DFT results

Within DD-r2SCANH with spin-orbit coupling, Rb2HfBr6 (P-3m1) is found to have a calculated E_gap of 5.52 eV.
Within r2SCAN, from the optical spectrum, SrAlSi (P-6m2) is found to have a plasma frequency ωp of the free electrons of 3.98 eV.
Cs2K8U5O20 (C2/m) was studied in r2SCAN meta-GGA, where its ρ_calc equals 5.41 g cm⁻³, its energy relative to the most stable decomposition products equals 8 meV atom⁻¹ and its atomisation energy per atom equals 5.48 eV per atom.
Ba2MgSi (P4/nmm) was studied in r2SCAN meta-GGA, where its ρ_calc equals 3.64 g cm⁻³ and its atomisation energy per atom equals 2.94 eV per atom.
Li2SrSiS4 (I-42m) was studied in r2SCAN meta-GGA, where its maximum eigenvalue of the hole effective-mass tensor equals 1.20 m0, its energy separation between the highest and second-highest valence bands at the VBM k-point equals 0.41 eV, its smallest vertical gap to the next band up among states near the conduction band edge equals 1.41 eV and its minimum energy spacing between the highest and second-highest valence bands near the band edge equals 0.35 eV.
KSr2IO6 (R-3) was studied in HSE06 hybrid DFT, where its calculated E_gap equals 4.85 eV.
Within r2SCAN meta-GGA, Mg5Pd (P4/mmm) is found to have a formation energy of -0.25 eV per atom.
Ba2SrN3H3 (I4mm) was studied in r2SCAN meta-GGA, where its ρ_calc equals 4.58 g cm⁻³, its energy relative to the most stable decomposition products equals 21 meV atom⁻¹ and its atomisation energy per atom equals 3.77 eV per atom.
Within HSE06 hybrid DFT, tetragonal BiOI is found to have a calculated E_gap of 2.33 eV. Measurements on BiOI (P4/nmm) find a band gap of 1.79 eV (matlockite (PbFCl) type).
wurtzite ZnO (P63mc) was studied in HSE06 hybrid DFT, where its calculated minimum direct band gap equals 2.56 eV. As measured, it has a band gap of 3.2 eV (300 K).
Within DFT (PBEsol), PaPtSn (F-43m) is found to have a total magnetic moment per atom of 0.00 μ_B/atom.
Within DFT (PBEsol), ThRhSi2 (Cmcm) is found to have a total magnetic moment per atom of 0.00 μ_B/atom.
La3AgSiS7 (P63) was studied in r2SCAN meta-GGA, where its ε∞ equals 6.50, its lowest optical phonon frequency at Γ equals 35 1/cm, its highest zone-centre vibrational frequency including the LO shift equals 560 1/cm and its average frequency ω_avg of the polar lattice vibrations equals 136 1/cm.
Within r2SCAN meta-GGA, CuSiPS (Pca21) is found to have a K0 of 95 GPa, a shear modulus of 51 GPa and a Young's modulus of 129 GPa.
Within r2SCAN meta-GGA, RbAsN2 (I-42d) is found to have a total magnetic moment per atom of 0.00 μ_B/atom.
KCd(CO3)F (P-6c2) was studied in r2SCAN meta-GGA, where its V/N equals 14.5 A^3/atom. Experiment gives it a volume of 14.43 Å³/atom (293 K, diffraction).
Within r2SCAN+rVV10, Ba2AsCl (R-3m) is found to have a pressure derivative of the average refractive index (dn/dP) of 41.43 10⁻³ per GPa, a maximum stress-optic constant C of 35.11 per TPa, a largest longitudinal-mode acousto-optic figure of merit of 143.7 10⁻¹⁵ s³/kg and a max. Brillouin FOM (n⁷p²/ρv) of 1503.9 10⁻⁹ m² s/kg.
Within r2SCAN+rVV10, RbCd2SbBr2 (P-4m2) is found to have an energy separation between the highest and second-highest valence bands at the VBM k-point of 1.23 eV, a smallest vertical gap to the next band up among states near the conduction band edge of 2.07 eV, a minimum energy spacing between the highest and second-highest valence bands near the band edge of 1.06 eV, an abs(Ec↑ − Ec↓) of 0.00 eV and an absolute VBM offset between spin channels of 0.00 eV.
Within r2SCAN+rVV10, Ho2S3 (Immm) (remark: 4f levels left out) is found to have a calculated E_gap of 2.03 eV. Measurements on Ho2S3 (monoclinic, P21/m) find a band gap of 2.58 eV.
CrSeI (Pmmn) was studied in r2SCAN+rVV10, where its maximum eigenvalue of the hole effective-mass tensor equals 3.14 m0, its energy separation between the highest and second-highest valence bands at the VBM k-point equals 0.09 eV, its smallest vertical gap to the next band up among states near the conduction band edge equals 0.00 eV and its minimum energy spacing between the highest and second-highest valence bands near the band edge equals 0.00 eV.
Within r2SCAN+rVV10, YScCl6 (R3) is found to have a highest Γ-point phonon frequency without LO–TO splitting of 321 1/cm, a phonon frequency ω of the strongest Raman-active mode with 120 < ω < 400 cm⁻¹ of 265 1/cm, a Raman efficiency of the most intense line between 120 and 400 cm⁻¹ of 120.7 10⁻⁹ per cm and steradian, a total Raman scattering efficiency in the 120–400 cm⁻¹ range (excluding LO modes) of 210.2 10⁻⁹ per cm and steradian and a fraction of the full spectrum's integrated Raman intensity due to the strongest line from 120 to 400 cm⁻¹ of 37 %.
Mg2Pd2In (P4/mbm) was studied in PET-OMAD, Reuss's bound at 300 K (on a structure that the potential relaxed and DFT didn't), where its MLIP-predicted bulk modulus (Reuss average) at room temperature equals 70 GPa.
CaZnO2 (P4/mmm) was studied in HSE06 hybrid DFT, where its formation energy equals -2.02 eV per atom.
Within vdW-DF-cx, Na2BaTeCl2 (P-3m1) is found to have a total magnetic moment per atom of 0.00 μ_B/atom.
Within r2SCAN meta-GGA, Cs2CaSnO4 (Cmc21) is found to have a V/N of 23.7 A^3/atom.
Ta2BS2 (P-3m1) (wavelength: 633, thickness: 10) was studied in DFT (PBE), where its minimum principal-axis plasma energy ħω_p,min equals 0.43 eV, its reflectivity at 633 nm equals 25 %, its −ε′/ε″ (633 nm) equals 0.00, its CIE L* equals 61, its colour coordinate a* equals -3 and its b* (yellowness/blueness) equals -5.
KSCl5 (P1) was studied in r2SCAN meta-GGA, where its V/N equals 28.8 A^3/atom.
NaLi2Cu3N2 (C2) was studied in r2SCAN meta-GGA, where its formation energy equals -0.19 eV per atom.
Within r2SCAN meta-GGA, Li2PtF6 (P-31m) is found to have a formation energy of -2.34 eV per atom.
Within PBEsol, for the best-conducting or the mean polarisation, Li2Mg2In (R-3m) (wavelength: 300, thickness: 10) (remark: above a zero of ε1 at 0.87 eV that is too damped to count) is found to have a ħω_p of the lowest plasmon (most conductive polarisation or polarisation average) of 10.59 eV.
YNiSi (Pnma) was studied in r2SCAN meta-GGA, where its spectral width of the hyperbolic region equals 0.00 eV, its CIELAB chroma equals 6, its CIE L* equals 73, its colour coordinate a* equals 2, its b* (yellowness/blueness) equals 5 and its minimum principal-axis plasma energy ħω_p,min equals 2.85 eV.
Within r2SCAN with spin-orbit coupling, by independent particles and with the shift to HSE06's gap, Sr2Ca2SbBr5 (Immm) (gap: HSE06, wavelength: 589, thickness: 500) is found to have a polarization-dependent absorption edge shift including spin-orbit effects of 0.88 eV, an upper limit of solar power conversion efficiency (PCE) for a 500 nm film with SOC included of 20.8 % and an IPA optical dielectric constant including spin-orbit interaction of 4.26.